Crystal  Space group  Case  expt.  Functional  V/N [A^3/atom]
GeSi8C  R3m  biaxial ε∥ = +1.5%, (10-10) plane  -  PET-OMat-S (machine-learned potential)  19.0
Al4N3P  P-43m  +2.25% biaxial strain in the (001) plane  -  DFT (LDA)  12.6
AgGeSiP3  P1  -  -  DFT-r2SCAN  20.1
LaNiBN  P4/nmm  -  volume 13.29 Å³/atom (diffraction)  BLYP  13.8